PET-OMAD-S (machine-learned potential) predicts that N4WZn3 [I-42m, No. 121] has a frequency of the lowest Γ-point optical mode (negative values denote imaginary frequencies) of 137.6 cm-1, a mean κ_lat (T = 300 K) of 36.19 W/mK, a lattice thermal conductivity κ_⊥ (normal to c) at room temperature of 37.01 W/mK, a κ_L,c(300 K) of 34.54 W/mK and a Tr(κ_L)/3 at room temperature with zero isotopic mass variance of 39.93 W/mK.

GFN1-xTB (tight binding) predicts that Al2AsGaP2 [I-4m2, No. 119] has a frequency of the lowest Γ-point optical mode (negative values denote imaginary frequencies) of 78.03 cm-1.

DFT-PBEsol gives anticotunnite Li2O (-1.2% (001) biaxial strain) a frequency of the lowest Γ-point optical mode (negative values denote imaginary frequencies) of 156.6 cm-1, a mean electronic dielectric constant ε_∞ of 3.091 and a static refractive index n(0) averaged over directions of 1.758. Experimentally, unstrained Li2O (Fm-3m) has an electronic permittivity of 2.68 (infrared reflectivity) and a refractive index of 1.644 (at 589.3 nm, 293 K).

DFT (LDA) gives Pb4SSe2Te [P4/mmm] (-0.5% biaxial strain in the (001) plane) a frequency of the lowest Γ-point optical mode (negative values denote imaginary frequencies) of -36.44 cm-1.

r2SCAN+rVV10 predicts that CaCl2I2Pb [P-1, No. 2] has a frequency of the lowest Γ-point optical mode (negative values denote imaginary frequencies) of 27.66 cm-1.

DFT-PBEsol gives ordered Cd0.25Zn0.75O [R3m, No. 160] (biaxially strained by -2.4% in the (11-20) plane, cell otherwise fixed) a frequency of the lowest Γ-point optical mode (negative values denote imaginary frequencies) of 25.17 cm-1.

DFT-PBEsol gives Sr2LaRuO6 [P-1] (remark: not the ground state) a frequency of the lowest Γ-point optical mode (negative values denote imaginary frequencies) of 72.27 cm-1.

DFT-HSE06 gives PdSe2Sn [R-3m, No. 166] a frequency of the lowest Γ-point optical mode (negative values denote imaginary frequencies) of 93.43 cm-1.

SevenNet-0 (machine-learned potential) gives Pt8Sc [I4/mmm, No. 139] a frequency of the lowest Γ-point optical mode (negative values denote imaginary frequencies) of 53.52 cm-1.

HISS predicts that InSnSb2 [Cmmm] (on the lattice of AuSnSb2) has a frequency of the lowest Γ-point optical mode (negative values denote imaginary frequencies) of -85.33 cm-1.

DFT-HSE06 predicts that Cu4ZnZr [F-43m, No. 216] (constrained to the ZrAuCu4 lattice) has a frequency of the lowest Γ-point optical mode (negative values denote imaginary frequencies) of 96.71 cm-1.

PET-OMat-S (machine-learned potential) predicts that Cd4HgS4Te [Imm2, No. 44] (-1% (001) biaxial strain) has a frequency of the lowest Γ-point optical mode (negative values denote imaginary frequencies) of 26.41 cm-1.